First-principles data

[HSE06@PBE] ordered W0.5Mo0.5Se2 (space group Pmmn): computed widest band gap in the vicinity of the Fermi level = 1.320 eV, computed gap between the highest occupied and lowest unoccupied levels = 1.320 eV; vs measured: W0.5Mo0.5Se2 (monolayer, P63/mmc): optical gap 1.57 eV (monolayer, 300 K, photoluminescence)
[DFT-PBE] D0a TaNi3(100) surface, 8.5-Å-thick slab: WF = 4.80 eV